Lattice constant a, by material and method

ScMn2 Laves phase. Calculations give 4.827 Å with PBEsol, 4.841 Å with optB86b-vdW, 4.83 Å with PBE+D3, 4.774 Å with LDA and 4.875 Å with PBE. Measurements give 5.032 Å (powder), 5.03 Å (MgZn2 type (C14)) and 5.033 Å (MgZn2 type (C14)).

LaY2Ni9 (R-3m). Calculations give 4.973 Å with r2SCAN. In the lab it is 5.02 Å (3R, PuNi3 type, XRD refinement) and 5.034 Å (X-ray diffraction).

NaGdSe2 (R-3m). Calculations give 4.132 Å with PBEsol. In the lab it is 4.166 Å (α-NaFeO2 type, hexagonal axes).

Sr2ZnReO6 (I4/m). Calculations give 5.551 Å with r2SCAN. In the lab it is 5.579 Å (diffraction).

DyFe2Ge2 (I4/mmm). Calculations give 4.001 Å with PBE. Measurements give 3.957 Å (diffraction).

C15 CaPt2 (Fd-3m). Calculations give 7.71 Å with PBE, 7.603 Å with PBEsol and 7.66 Å with r2SCAN. Measurements give 7.629 Å (C15 Cu2Mg type), 7.614 Å (MgCu2 type), 7.598 Å (Cu2Mg type) and 7.625 Å (MgCu2 type).

MnCr2O4 (Fd-3m). Calculations give 8.337 Å with PBEsol, 8.431 Å with r2SCAN and 8.46 Å with PBE. Experiment gives 8.432 Å (spinel) and 8.45 Å (powder XRD).

Rb2HfF6 (P-3m1). Calculations give 6.079 Å with PBEsol, 6.084 Å with r2SCAN and 6.22 Å with PBE. Measurements give 6.134 Å (diffraction) and 6.14 Å (hexagonal, powder, X-ray diffraction card).